Simulation summary

[PBEsol] Ti4CN (I-4m2): volume = 13 Å³ per atom
[PBEsol] In3P2Sb (I-4m2): volume = 28 Å³ per atom
[PBE+D3(BJ)] CdI2-type SnSe2: volume = 26 Å³ per atom [observed: volume 25.64 Å³/atom (diffraction)]
[PET-OMAD-S (machine-learned potential)] ZrN (P63/mmc): volume = 12 Å³ per atom [observed: ZrN (Fm-3m): volume 11.99 Å³/atom (diffraction)]
[LDA] SnSb2Se2Te2 (R3m): volume = 28 Å³ per atom
[PBE] In3AlGa2Zn3O12 (Cm): volume = 12 Å³ per atom
[PET-MAD-S 1.6+D3(BJ) (machine-learned potential)] AgInW2O8 (P2/c): volume = 12 Å³ per atom [observed: volume 12.95 Å³/atom (diffraction)]
[PBEsol] LiAgTa2O6 (R32): volume = 11 Å³ per atom